Formula; Symmetry; System; Method; Remark; Result; measured
BaSr2ZnSi2O8; P-3m1; -1.5% biaxial strain in the (11-20) plane; rigid-ion Morse (force field); -; volume 13.2 Å³ per atom; -
hexagonal Mn3Pb; P6_3/mmc; -; r2SCAN; doubtful; bulk modulus 62 GPa; -
tetragonal MgSc3Ru2; P4/mmm; -; WC; -; formation energy -0.48 eV per atom; -
rhombohedral MgHgS2; R3m; -; HSE06; -; theoretical smallest direct gap 1.652 eV; -
trigonal Sr2PdPtO6; P312; -; SevenNet-0 (machine-learned potential); -; "transverse speed of sound in a polycrystal 2.229 km/s; elastic Debye temperature 296.2 K"; -
1T-TiSe2; P-3m1; +1.2% uniaxial strain along [1-100]; r²SCAN+D3(BJ); -; "lattice constant a 3.564 Å; lattice constant c 6.019 Å; density 5.199 g/cm³; mean distance to the nearest neighbour 2.546 Å; shortest distance from Ti to its first shell of neighbours 2.546 Å; longest distance from Ti to its first shell of neighbours 2.556 Å"; "unstrained TiSe2 (CdI2 type, P-3m1): a = 3.541, c = 5.986 Å; unstrained TiSe2 (hexagonal, P-3m1): density = 5.26 g/cm³"
monoclinic Mg4Pt3AuGa2; C2; -; r2SCAN; without LO-TO splitting; highest zone-center phonon 291 cm⁻¹; -
MgZnGeO4; Imma; -; r2SCAN; -; electron effective mass 0.30 electron masses; -
CuAu-ordered GaAlAs2; -; at 2 GPa; r2SCAN; -; volume 22.2 Å³ per atom; -
monoclinic Pd10ZnAg; C2/m; -; HISS; -; density of states within about 0.4 eV of the Fermi level 0.688 states/eV per atom; -
cubic MgY2Al; Fm-3m; -; rSCAN; -; theoretical band gap 0.00 eV; -
tetragonal palladium oxide; -; +1% [001] uniaxial strain; optB86b-vdW; -; volume 12.6 Å³ per atom; unstrained PdO (P42/mmc): volume = 12.23 Å³/atom (diffraction)
cubic ZrCoPtZn; F-43m; -; r2SCAN; -; "density 11.06 g/cm³; mean distance to the nearest neighbour 2.715 Å; lattice constant a 6.271 Å; mean distance from the Pt site to its 8 nearest neighbours 2.715 Å"; -
tetragonal SrPt3P; P4mm; -; PBEsol; -; volume 17.9 Å³ per atom; -
rhombohedral In2Ga2S3Se; R3m; under biaxial strain of -1% in the (0001) plane; HSE06+D3(BJ); -; "theoretical smallest direct gap 1.882 eV; energy relative to the unstrained cell 1.765 meV/atom; mean in-plane stress, positive in tension -1.213 GPa"; -
tetragonal Pd3Al2; I4/mmm; -; PBEsol; -; resistivity times mean free path, ρλ (along c) 15.28 10⁻¹⁶ Ω m²; -
hexagonal RhSb; P6_3/mmc; -; r²SCAN+SOC; -; "density of states within about 0.2 eV of the Fermi level 0.455 states/eV per atom; mean Fermi velocity 7.532 10⁵ m/s"; -
trigonal GaAl5PAs5; P3m1; under biaxial strain of +2.4% in the (0001) plane; DD-r²SCANH; -; theoretical smallest direct gap 1.995 eV; -
Ba2Bi2O2Se3; C2/m; -; r²SCAN+D3(BJ); -; "mean electronic relative permittivity 7.920; long-wavelength refractive index (mean over directions) 2.814"; -
trigonal Hf2TiPt9; P-3m1; -; PBEsol; -; bulk modulus 261 GPa; -
monoclinic TiRu2CN2; Cm; -; PBEsol; -; "density 7.839 g/cm³; mean distance to the nearest neighbour 1.954 Å; lattice constant a 5.831 Å; lattice constant b 2.859 Å; lattice constant c 7.555 Å; β of the conventional cell 102.7 °"; -
orthorhombic VW2NbSi4; Pmm2; -; LDA; -; theoretical band gap 0.00 eV; -
Mg2ZnO3; Immm; +2.4% shear strain between [010] and [100]; LDA; -; "energy relative to the unstrained cell 2.190 meV/atom; shear stress 3.167 GPa"; -
hexagonal ScZrN; P-6m2; under biaxial strain of -0.75% in the (11-20) plane; HSE06; -; theoretical band gap 0.00 eV; -
rhombohedral NaLi2Au3C6; R32; -; r2SCAN; -; "mean electronic relative permittivity 4.798; long-wavelength refractive index (mean over directions) 2.190"; -
trigonal SrCoO6Br; P312; ε = +1% along [0001], all other strain components zero; PBEsol; -; lowest optical phonon at the zone centre (negative if imaginary) 119.7 cm⁻¹; -
orthorhombic TaNb3CN; Imm2; -; HSE06; -; theoretical band gap 0.00 eV; -
rhombohedral ScAuO2; R-3m; -; HSE06; -; "lattice constant a 3.255 Å; lattice constant c 18.19 Å; density 8.177 g/cm³; mean distance to the nearest neighbour 2.061 Å"; -
monoclinic Ba2CaCdC4O12; Pm; -; PBEsol; -; "lowest optical phonon at the zone centre (negative if imaginary) 28.52 cm⁻¹; mean electronic relative permittivity 3.050; long-wavelength refractive index (mean over directions) 1.746"; -
trigonal rubidium hafnium chloride (Rb2HfCl6); P-3m1; -; CAM-B3LYP; -; theoretical band gap 8.53 eV; -
tetragonal ZrZn2Sb; I-4m2; -; MACE-MPA-0 (machine-learned potential); -; lowest optical phonon at the zone centre (negative if imaginary) 89.77 cm⁻¹; -
rhombohedral ZnAl; R-3m; -; HSE06; -; volume 15.8 Å³ per atom; -